DFT results

1. GeAs₂Te₄ (space group R3̄m), Lu_Te (3-fold site), on 1 of 16 sublattice sites: rVV10 calculated largest gap near EF 0.259 eV, calculated energy gap between occupied and unoccupied states 0.000 eV
2. Ag₃NO₃Se (space group R3c), Co_Ag, on 1 of 12 sublattice sites: DD-r2SCANH (remark: doubtful: the moment doesn't fit the electron count, so bands are partly filled on this k-mesh) calculated largest gap near EF 1.329 eV, calculated energy gap between occupied and unoccupied states 0.000 eV, total magnetic moment per cell 2.75 μB, largest single-site spin moment (m_max) 2.614 μB
3. Ba₂V₂O₇ (barium vanadium oxide) (space group C2/m): HSE06 calculated largest gap near EF 5.015 eV, calculated energy gap between occupied and unoccupied states 5.015 eV [lab value: Ba2V2O7 (P-1): band gap = 3.09 eV (powder, UV-visible absorption edge)]
4. wurtzite-stannite SnHgAg₂S₄, Se_S (site 2 of 3), on 1 of 16 sublattice sites: evGW0@r2SCAN calculated largest gap near EF 0.549 eV, calculated energy gap between occupied and unoccupied states 0.549 eV [lab value: undoped SnHgAg2S4 (wurtzite-stannite, Pmn21): band gap = 1.32 eV]
5. CdZn₂Se₃ (cadmium zinc selenide) (space group Cc), I_Se (site 3 of 3), on 1 of 18 sublattice sites: r²SCAN calculated largest gap near EF 1.430 eV, calculated energy gap between occupied and unoccupied states 0.000 eV
6. Sb₂Se₂Te (space group R3m), I_Te, on 1 of 7 sublattice sites: optB88-vdW calculated largest gap near EF 0.459 eV, calculated energy gap between occupied and unoccupied states 0.000 eV
7. Ag2SnSe2Te (space group Cm), Bi substituting for Te, 1 in 6: HSE06 calculated largest gap near EF 0.407 eV, calculated energy gap between occupied and unoccupied states 0.000 eV
8. Bi₃InO₆ (bismuth indium oxide) (space group R3̄), Se_O (4-fold site), on 1 of 24 sublattice sites: DD-PBE0 calculated largest gap near EF 3.081 eV, calculated energy gap between occupied and unoccupied states 3.081 eV
9. SrTa2O6 (space group Pnma), Na substituting for Sr, 1 in 4: HSE06 (remark: doubtful: a hybrid seldom loses a moment, so this one has probably kept a false state from its start) calculated largest gap near EF 4.534 eV, calculated energy gap between occupied and unoccupied states 0.000 eV, total magnetic moment per cell 0.000 μB, largest single-site spin moment (m_max) 0.007 μB [lab value: undoped SrTa2O6 (Pnma): band gap = 4.4 eV (powder, diffuse-reflection absorption spectroscopy)]
10. AlGaBN₃ (space group Cc), Vac_B⁰, 36-site supercell: r²SCAN (remark: doubtful: the cell, or its vacuum, may be too small for this result) calculated largest gap near EF 1.493 eV, calculated energy gap between occupied and unoccupied states 0.421 eV
11. paraelectric SnPS₃, As_P, on 1 of 8 sublattice sites: HSE06 (remark: doubtful: the cells may differ in a second way, such as a distortion that only some of them made, so their differences needn't come from the stated change) calculated largest gap near EF 2.865 eV, calculated energy gap between occupied and unoccupied states 2.865 eV
12. Al7P6Sb (space group R3): PBEsol calculated largest gap near EF 1.300 eV, calculated energy gap between occupied and unoccupied states 1.300 eV